First-principles data

Experiment gives Bi (R-3m) a volume of 35.38 Å³/atom (diffraction). We ran CHGNet 0.3.0 (machine-learned potential) on rhombohedral elemental bismuth (remark: doubtful: it relaxed to a cell whose proportions differ from the given one's by over 8%) and found that its mean atomic volume is 35.3 Å3/atom.
We ran LDA on ordered Sb2Se0.5Te2.5 (P1) ((010)-plane biaxial strain: +1%) and found that its mean atomic volume is 30.7 Å3/atom.
When TbNiAl3 (Pnma) is calculated with GGA-PBE, the mean atomic volume is 17.6 Å3/atom.
We ran GGA-PBEsol on WIr3O8 (P2/m) and found that its mean atomic volume is 10.8 Å3/atom.
We ran GFN1-xTB (tight binding) on ordered Ge0.2Si0.8C (Cm) (uniaxial [010] strain of +1.5%) and found that its mean atomic volume is 11.6 Å3/atom.
Measurements on Zr3GeO8 (I-42m) find a volume of 10.91 Å³/atom (diffraction). We ran GGA-PBEsol on Zr3GeO8 (I-42m) and found that its mean atomic volume is 10.9 Å3/atom.
Experimentally, SnSe (Fm-3m) has a volume of 27.27 Å³/atom (diffraction). When rock-salt stannous selenide is calculated with MACE-MPA-0 (machine-learned potential), the mean atomic volume is 27.6 Å3/atom.
We ran PET-OMAD-S (machine-learned potential) on TaOsInZn (P4mm) (at 8 GPa) and found that its mean atomic volume is 15.5 Å3/atom.
When ScSbO4 (P-4m2) is calculated with GGA-PBE, the mean atomic volume is 11.4 Å3/atom.
When PbTiS3 (Pm-3m) (at 1.5 GPa) is calculated with GGA-PBEsol, the mean atomic volume is 20.4 Å3/atom.
When Ag3Cu3Sn2 (Pm) ((001)-plane biaxial strain: -1.5%) is calculated with PET-OMAD-S (machine-learned potential), the mean atomic volume is 15.9 Å3/atom.
In experiments on Fe (Im-3m), the volume is 11.70 Å³/atom (8 K, diffraction). When hcp Fe (P63/mmc) is calculated with PET-OMat-S (machine-learned potential), the mean atomic volume is 10.2 Å3/atom.
We ran GGA-PBEsol on ordered Ga0.5Al0.5P0.5Sb0.5 (R3m) and found that its mean atomic volume is 24.7 Å3/atom.
Measurements on unstrained TaSe2 (P63/mmc) find a volume of 21.75 Å³/atom (diffraction). We ran optB88-vdW on 1T-tantalum(IV) selenide ((0001)-plane biaxial strain: +2%) and found that its mean atomic volume is 23.5 Å3/atom.
When W2TiVO8 (Cmm2) is calculated with PET-OMAD-S (machine-learned potential), the mean atomic volume is 10.5 Å3/atom.
When TaMoC2 (P-6m2) (at 3 GPa) is calculated with GGA-PBE, the mean atomic volume is 10.6 Å3/atom.
When Nb4WSi (P4/mcc) is calculated with LDA, the mean atomic volume is 16.7 Å3/atom.
When Si2CGe (P-4m2) (uniaxial [110] strain of +2%) is calculated with r²SCAN, the mean atomic volume is 15.2 Å3/atom.
We ran GGA-PBE on ordered ZnSn0.5Si0.25Ge0.25O3 (R3) (at 5 GPa) and found that its mean atomic volume is 10.2 Å3/atom.
We ran r2SCAN+D3(BJ) on SnZnO2 (Pm) and found that its mean atomic volume is 14.7 Å3/atom.
We ran PET-OMat-S (machine-learned potential) on MnCoNi2 (Pmmm) and found that its mean atomic volume is 11.4 Å3/atom.
When Ge2Si (I-4m2) ((110)-plane biaxial strain: -2%) is calculated with rev-vdW-DF2, the mean atomic volume is 22.1 Å3/atom.
We ran LDA on Cr3MnSi4 (R3) and found that its mean atomic volume is 11.4 Å3/atom.
We ran LDA on VAl2 (P6/mmm) and found that its mean atomic volume is 14.1 Å3/atom.
We ran r²SCAN on LaBi2AlO6 (Pmn21) and found that its mean atomic volume is 15.5 Å3/atom.
When ordered NbW0.5Mo0.5S4 (Pmm2) is calculated with PBE+D3(BJ), the mean atomic volume is 18.1 Å3/atom.
When Cd4Hg2SSe5 (P3m1) (+0.5% uniaxial strain along [0001]) is calculated with Stillinger-Weber (force field), the mean atomic volume is 27.4 Å3/atom.
When MoSbBr (P-6m2) (at 3 GPa) is calculated with LDA, the mean atomic volume is 20.4 Å3/atom.
When Fe3NiN (Pm-3m) is calculated with GGA-PBEsol, the mean atomic volume is 10.2 Å3/atom.
We ran LDA on Fe5Co3Pd2 (P4/mmm) and found that its mean atomic volume is 11.5 Å3/atom.
When cubic strontium molybdenum trioxide (Pm-3m) is calculated with PW91, the mean atomic volume is 12.8 Å3/atom.
We ran GFN1-xTB (tight binding) on SiGe (P3m1) and found that its mean atomic volume is 23.1 Å3/atom.